hexagonal tungsten disilicide, biaxially strained by +2% in the (10-10) plane
functional: r²SCAN
calculated band gap: 0.17 eV
lab value: WSi2 (hexagonal, P6222): band gap 0.4 eV (film, thermal gap from intrinsic region above 800 K, metastable phase, sheet resistivity vs temperature)

InGa$_{2}$AlN$_{2}$P$_{2}$ (Pm, No. 6)
functional: HISS
calculated band gap: 0.32 eV

Li$_{2}$SrTiO$_{4}$ (lithium strontium titanium oxide) (I-42m, No. 121), at the lattice parameters of Li$_{2}$BaTiO$_{4}$
functional: sX-LDA
calculated band gap: 6.12 eV

ZnCd$_{3}$SSe$_{2}$Te (Cm, No. 8), uniaxial strain ε = +2% along [010]
functional: r²SCAN
calculated band gap: 1.02 eV

FeSi (Pm-3m), +3% biaxial strain in the (001) plane
functional: HISS
calculated band gap: 0.00 eV
lab value: FeSi (cubic): band gap 0.06 eV (approximate, at or below 100 K; gap disappears on warming)

NaSrTlCl$_{6}$ (sodium strontium thallium chloride) (P312, No. 149)
functional: HISS
calculated band gap: 3.99 eV

ordered BeS$_{0.2}$Te$_{0.8}$ (R3m, No. 160), biaxially strained by +1% in the (10-10) plane
functional: LDA
calculated band gap: 1.49 eV

palladium diphosphide (C2/c, No. 15)
functional: HSEsol
calculated band gap: 0.95 eV
lab value: band gap 0.65 eV

MgTaIrZn intermetallic (F-43m, No. 216)
functional: r2SCAN+rVV10
remark: doubtful: the gap is so narrow that the bands may be crossed or inverted
calculated band gap: 0.11 eV

MgZr$_{3}$Au$_{2}$NiAl$_{2}$ (Amm2, No. 38), at the lattice parameters of MgZr$_{3}$Ir$_{2}$NiAl$_{2}$
functional: HSE
remark: doubtful: it relaxed to a cell whose proportions differ from the given one's by over 8%
calculated band gap: 0.00 eV

monoclinic Cu2ZnGeS3Te (Cm), shear strain of +1.5% between the [001] and [010] directions
functional: HSE
calculated band gap: 1.21 eV

Na4Li2PSb (Amm2)
functional: HSE
calculated band gap: 1.24 eV

ZnAg intermetallic (R-3m, No. 166), at the lattice parameters of AuAg
functional: HSE
calculated band gap: 0.00 eV
lab value: unstrained ZnAg (phase not stated): band gap 0 eV (metallic, no gap)

Cu$_{2}$CdSiSTe$_{2}$Se (Cm, No. 8)
functional: HSE
calculated band gap: 1.26 eV

K$_{2}$ThCu$_{2}$S$_{4}$ (potassium thorium copper sulfide) (C2/m, No. 12), pressurized to 6 GPa
functional: HSE
calculated band gap: 1.82 eV
lab value: K2ThCu2S4 (C2/m) at ambient pressure: band gap 2.17 eV (optical measurement)

Ga$_{2}$AlBP$_{4}$ (P-42m, No. 111), at the lattice parameters of Ga$_{2}$AlBAs$_{4}$
functional: r²SCAN
calculated band gap: 1.10 eV